Simulation summary

a (0 1 0)-oriented CoSi₄Ti surface [Amm2, No. 38] (3.5 Å thick) was studied in r2SCAN meta-GGA, where its mean distance to the nearest neighbour equals 2.335 Å, its distance between the film's outermost nuclei equals 3.878 Å and its shortest distance between two atoms equals 2.158 Å.
Within vdW-DF-cx, a slab model of the (10-11) surface of CaSb₂Zn₂ (with a thickness of about 14 Å) is found to have an ionization potential of 3.91 eV.
Within AM05, Ag₄As₄BaSr [I4₁/amd, No. 141] (remark: doubtful: it includes the strain energy of another functional's geometry) is found to have a formation energy of -0.52 eV per atom.
Within PBE+D3(BJ), aluminum on the germanium site (Al_Ge) in rhombohedral Br₃CsGe [R3m, No. 160] (substitution level 1/7) is found to have a theoretical widest gap near the Fermi level of 1.415 eV and a theoretical gap between filled and empty levels of 0.000 eV.
a (0 0 1)-oriented rock salt CrTe surface (14.3 Å thick) was studied in BLYP, where its work function equals 3.86 eV.
Within DFT (PBEsol), a (11-20)-oriented rhombohedral Bi surface [R-3m, No. 166] (6.9 Å thick) (remark: doubtful: it includes the strain energy of another functional's geometry) is found to have a surface energy of 0.46 J/m². Experimentally, Bi (phase not stated) has a mean surface energy of 0.5 J/m² (513 K).
Within TPSS, phosphorus on the tin site (P_Sn) in AlHSnSr [P3m1, No. 156] (substitution level 1/9) is found to have a theoretical widest gap near the Fermi level of 0.610 eV and a theoretical gap between filled and empty levels of 0.000 eV.
Within r2SCAN meta-GGA, the (001) surface of HfTiO4 [C2/m] (13.1 Å film) is found to have an ionization potential of 7.00 eV.
Selenium on the arsenic site (Se_As) in As₂GeK₂ [C2/c, No. 15] (substitution level 1/12) was studied in r2SCAN meta-GGA (remark: doubtful: this method may have relaxed the cell to another structure than the given one), where its largest spin moment on one atom equals 0.141 μB.
a (0 0 1)-oriented δ′-NTi₂ surface (6.6 Å thick) was studied in DFT (PBE), where its work function equals 3.42 eV.
Within SCAN, Al₂AsGaP₂ [Imm2, No. 44] (remark: doubtful) is found to have a mean electron effective mass of 0.34 electron masses.
Within r2SCAN meta-GGA, CuF₈Na₄Pd [P-1, No. 2] is found to have a highest zone-centre vibration of the computed cell of 542.6 cm⁻¹ and a largest spin moment on one atom of 0.763 μB.
Within DFT-LDA, B2 AlCo [Pm-3m, No. 221] is found to have a density of states within about 0.2 eV of the Fermi level of 0.435 states/eV per atom and a mean Fermi velocity of 3.257 10⁵ m/s.
The (110) surface of B11 TiAg [P4/nmm] (8.1 Å film) was studied in DFT (PBE), where its theoretical band gap equals 0.00 eV.
Cd₄SSeTe₄Zn₂ [C2, No. 5] was studied in Stillinger-Weber (force field), where its transverse speed of sound in a polycrystal equals 2.029 km/s and its elastic Debye temperature equals 218.8 K.
Within PET-OMAD-S (machine-learned potential), B20 ReSi is found to have a volume of 13.5 Å³ per atom. In experiments on it, the volume is 13.61 Å³/atom (diffraction).
Within DFT (PBEsol), a neutral zinc-on-magnesium antisite (Zn_Mg) in Mg₃O₄Zn [Pm-3m, No. 221] (32-atom simulation cell) is found to have a mean outward shift of the defect site's first shell of neighbours of 0.020 Å and a largest shift of a host atom of 0.024 Å.
Within DFT (PBEsol), a (11-20)-oriented AsGaInSb surface [P3m1, No. 156] (6.5 Å thick) is found to have a surface energy of 0.51 J/m².
The (11-20) surface of KNdO2 [R-3m] (7.2 Å film) was studied in DFT (PBE), where its mean distance to the nearest neighbour equals 2.348 Å, its distance between the film's outermost nuclei equals 5.693 Å and its shortest distance between two atoms equals 2.201 Å.
RhGe [Pnma] was studied in DFT-LDA, where its density of states within about 0.2 eV of the Fermi level equals 0.486 states/eV per atom.
Within WC, N₄SiSnZn₂ [Pc, No. 7] is found to have a volume of 11.9 Å³ per atom.
A neutral Ag vacancy in Na2AgCuO4 [Pm] (under +0.5% of biaxial strain in the (100) plane (on the ordered crystal's own axes), 32-atom cell) was studied in DFT (PBE), where its mean outward shift of the defect site's first shell of neighbours equals 0.044 Å and its largest shift of a host atom equals 0.319 Å.
The (11-20) surface of Ga4AlN3P2 [R3m] (5.1 Å film) was studied in DFT-LDA, where its electron affinity equals 4.53 eV.
In2Si2O7 [C2/m] was studied in PBE+D3, where its theoretical band gap equals 2.57 eV.